compound & space group & system & method & remark & result & measured \\
\hline
Al4PAsSb2 & Amm2, no. 38 & - & TASK & - & direction-averaged hole mass m_h (harmonic mean) 0.274 m_0 & - \\
TiZrHf2N4 & Pmmm, no. 47 & - & MACE-MPA-0 (machine-learned potential) & - & lowest zone-centre optic mode frequency (negative when imaginary) 93.42 cm-1 & - \\
In3AlSbN3 & Pmm2 & - & DFT-PBEsol & - & incompressibility 101 GPa & - \\
Ga2Al2N3P & Cmm2 & - & r²SCAN0 & - & theoretical energy band gap 1.81 eV & - \\
GaZnScSi & Pmmm, no. 47 & - & MACE-MPA-0 (machine-learned potential) & - & incompressibility 88 GPa & - \\
Nb4Mn & I4/m & +2% biaxial strain in the (001) plane & DFT-PBEsol & without LO-TO splitting & highest Γ-point phonon frequency 246 cm-1 & - \\
BeZnPb2N4 & I-4 & - & PET-MAD-S 1.6+D3(BJ) (machine-learned potential) & - & average volume per atom 13.1 Å³/atom & - \\
HfK2Cl2I4 & C2/m, no. 12 & - & evGW@r²SCAN & - & theoretical energy band gap 5.02 eV & - \\
MoTaSiC3 & P3m1, no. 156 & - & HISS & - & average volume per atom 12.1 Å³/atom & - \\
As2SSe2 & R-3m, no. 166 & -3% equibiaxial strain in (0001) & CHGNet 0.3.0+D3(BJ) (machine-learned potential) & - & lowest zone-centre optic mode frequency (negative when imaginary) 35.88 cm-1 & - \\
Mg2WO5 & Cmcm & - & HSE06+BSE & - & ground-state direct-exciton binding energy 1.483 eV; spectral position of the lowest-energy bright exciton 3.390 eV; refractive index at 589 nm including excitonic effects 2.100 & - \\
CuPd2Sc & I4/mmm, no. 139 & - & DFT-HSE06 & - & lowest zone-centre optic mode frequency (negative when imaginary) 121.7 cm-1 & - \\
MgRbCl3 & Pm-3m, no. 221 & - & PBEsol+D3 & - & theoretical energy band gap 4.34 eV & - \\
V4C & I41/amd, no. 141 & - & optB88-vdW & - & average DOS within approximately ±0.2 eV of the Fermi level 0.738 states/eV per atom & - \\
MgGaBi & F-43m & - & DFT-r2SCAN & - & average volume per atom 26.6 Å³/atom & - \\
Cd3In2O6 & R3m & - & r²SCAN+D3(BJ)-ATM & - & m_e* 0.12 m_0 & - \\
Zn3MgO4 & R-3m, no. 166 & under 8 GPa pressure & PET-OMat-S (machine-learned potential) & - & average volume per atom 9.6 Å³/atom & - \\
NbW2TaP4 & P-6m2, no. 187 & - & DFT-r2SCAN & - & electron-phonon resistivity at 300 K 16.8 uOhm cm & - \\
SnIn2SrO6 & R3, no. 146 & - & DFT-PBEsol & - & average volume per atom 13.6 Å³/atom & - \\
TiO2-II & Pbcn & -1% biaxial strain in the (001) plane & DFT (LDA) & - & average volume per atom 9.8 Å³/atom & unstrained TiO2 (P42/mnm): volume = 10.39 Å³/atom (diffraction) \\
Nb3TaAs4O4 & Cm, no. 8 & - & MACE-MPA-0 (machine-learned potential) & - & average volume per atom 20.9 Å³/atom & - \\
Li7Ni & Fm-3m, no. 225 & constrained to the NiAg7 lattice & DFT-HSE06 & - & theoretical energy band gap 0.00 eV & - \\
WSr3O6 & C2/m, no. 12 & - & mTASK & - & direction-averaged hole mass m_h (harmonic mean) 2.558 m_0 & - \\
Ir2SrP2 & P3221, no. 154 & - & PBEsol+U & - & average volume per atom 18.3 Å³/atom & - \\
Ti2CN & P3m1, no. 156 & - & r²SCAN+SOC & - & average volume per atom 9.8 Å³/atom & - \\
AlAuCs2H6 & Cm, no. 8 & - & DFT-PBEsol & - & lowest zone-centre optic mode frequency (negative when imaginary) 34.17 cm-1; relative permittivity ε_r (electronic contribution, averaged over directions) 3.405; static refractive index n(0) averaged over directions 1.845 & - \\
ZnTiO3 & Cmc21 & - & DFT-r2SCAN & - & direction-averaged hole mass m_h (harmonic mean) 1.838 m_0; total energy with respect to the R-3 structure 60.70 meV per atom & - \\
Y2SiMoO8 & I-4, no. 82 & +2.4% equibiaxial strain in (001) & DFT-r2SCAN & without LO-TO splitting & highest Γ-point phonon frequency 878 cm-1 & - \\
SnRb2H6 & P-3m1, no. 164 & - & OFR2 & - & heat of formation -0.07 eV atom⁻¹ & - \\
ZnMg2O3 & Immm, no. 71 & ε_[001] = +1.6%, uniaxial & PET-OMat-S (machine-learned potential) & - & E_strain 1.852 meV per atom; uniaxial stress (+ tensile, − compressive) 3.764 GPa & - \\
NaBTiO4 & I-4, no. 82 & - & DFT-PBEsol & without LO-TO splitting & highest Γ-point phonon frequency 961 cm-1 & - \\
cubic BaZrO3 & Pm-3m & - & r²SCAN+D3(BJ)-ATM & - & average volume per atom 14.8 Å³/atom & volume = 14.73 Å³/atom (diffraction) \\